Computed values

Compound & Symmetry & Case & Theory & Result & experiment \\
\hline
orthorhombic Ga$_{2}$SrTe$_{4}$ & Cccm & - & r2SCAN+rVV10 & volume 32.8 Å³ per atom & volume 32.54 Å³/atom (diffraction) \\
stannite ZnCu$_{2}$SiTe$_{4}$ & - & temperature: 300 & HSE06 hybrid DFT & lattice thermal conductivity in its best direction at 300 K by the Boltzmann equation in HSE06 7.77 W/(m K); mean lattice thermal conductivity with one isotope of each element at 300 K by the Boltzmann equation in HSE06 7.39 W/(m K); share of the heat-carrying phonons' scattering that is by four-phonon collisions at 300 K by the Boltzmann equation in HSE06 15.0 %; free path beyond which half of the heat is carried at 300 K by the Boltzmann equation in HSE06 130.0 nm; lattice thermal conductivity along a at 300 K by the Boltzmann equation in HSE06 7.77 W/(m K); lattice thermal conductivity along b at 300 K by the Boltzmann equation in HSE06 7.77 W/(m K) & - \\
tetragonal Cu$_{2}$LaSb$_{2}$ & P4/nmm & (111) facet & r2SCAN+rVV10 & surface energy 0.81 J/m² & - \\
cubic Au$_{7}$Rh & Fm$\bar{3}$m & - & r2SCAN meta-GGA & formation energy 0.07 eV per atom & - \\